Formula  Space group  Case  Method  Remark  Result  measured
zinc-blende CdS  -  +2% uniaxial strain along [001]  PBE+D3(BJ)  doubtful  mean electronic relative permittivity 6.278; long-wavelength refractive index (mean over directions) 2.506  unstrained CdS (hawleyite, F-43m): refractive index = 2.5 (at 589 nm); unstrained CdS (zincblende, F-43m): electronic permittivity = 5.27
ordered Hg₀.₅Mg₀.₅S  P3m1  -1% uniaxial strain along [0001]  DFT (PBE)  doubtful  mean electronic relative permittivity 6.619; long-wavelength refractive index (mean over directions) 2.573  -
Sr3HfTiO7  I4mm  -  DFT (LDA)  -  mean electronic relative permittivity 4.828; long-wavelength refractive index (mean over directions) 2.197; birefringence (extraordinary less ordinary index) -0.029  -
cubic AlN  F4̄3m  -  PW91  -  mean electronic relative permittivity 4.584; long-wavelength refractive index (mean over directions) 2.141; birefringence (extraordinary less ordinary index) 0.000  electronic permittivity = 4.2 (zinc blende); AlN (wurtzite, P63mc): refractive index = 2.2 (300 K)
MgCdZnO3  P3m1  -  DFT (PBEsol)  doubtful  mean electronic relative permittivity 5.082; long-wavelength refractive index (mean over directions) 2.254  -
Nowotny–Juza LiZnP  -  +2% biaxial strain in the (001) plane  DFT (PBE)  doubtful  mean electronic relative permittivity 10.22; long-wavelength refractive index (mean over directions) 3.197  -
sellaite (MgF₂)  -  started as Pnnm  DFT (PBE)  -  mean electronic relative permittivity 2.019; long-wavelength refractive index (mean over directions) 1.421; birefringence (extraordinary less ordinary index) 0.014  electronic permittivity = 1.9 (rutile), refractive index = 1.38 (at 500 nm), size of the birefringence = 0.012 (single crystal, green light, optically positive)
ordered Ba₀.₅Sr₀.₅O  R3̄m  -  DFT (PBE)  -  mean electronic relative permittivity 4.082  -
CdZn3Se4  P-43m  -  DFT (PBEsol)  doubtful  mean electronic relative permittivity 7.848; long-wavelength refractive index (mean over directions) 2.801  -
ordered Al₀.₂₅In₀.₇₅P  P4̄3m  +1% uniaxial strain along [110]  DFT (PBEsol)  doubtful  mean electronic relative permittivity 10.35; long-wavelength refractive index (mean over directions) 3.217  -
MgZn3O4  Pmm2  -1.5% biaxial strain in the (001) plane  DFT (PBE)  doubtful  mean electronic relative permittivity 4.448; long-wavelength refractive index (mean over directions) 2.109  -
vacancy-ordered double perovskite K₂SnBr₆  Fm3̄m  -  DFT (PBEsol)  doubtful  mean electronic relative permittivity 3.671; long-wavelength refractive index (mean over directions) 1.916  -
CaF2  Fm-3m  -  PBE+D2  -  mean electronic relative permittivity 2.284  electronic permittivity = 2.02 (295 K, infrared reflectivity)
rock-salt SrS  Fm-3m  -  DFT (PBE)  -  mean electronic relative permittivity 4.648; long-wavelength refractive index (mean over directions) 2.156; birefringence (extraordinary less ordinary index) 0.000  electronic permittivity = 4.4 (rock-salt), refractive index = 2.107 (at 589 nm, 298 K)
InGa₂P₃  P3m1  +1.5% biaxial strain in the (0001) plane, other dimensions held  DFT (PBEsol)  doubtful  mean electronic relative permittivity 11.62; long-wavelength refractive index (mean over directions) 3.409  -
rutile GeO2  P42/mnm  at 3 GPa  DFT (LDA)  -  mean electronic relative permittivity 4.370; long-wavelength refractive index (mean over directions) 2.090  GeO2 (P42/mnm) at ambient pressure: electronic permittivity = 4.1 (in the basal plane); GeO2 (tetragonal, rutile, P42/mnm) at ambient pressure: refractive index = 2.05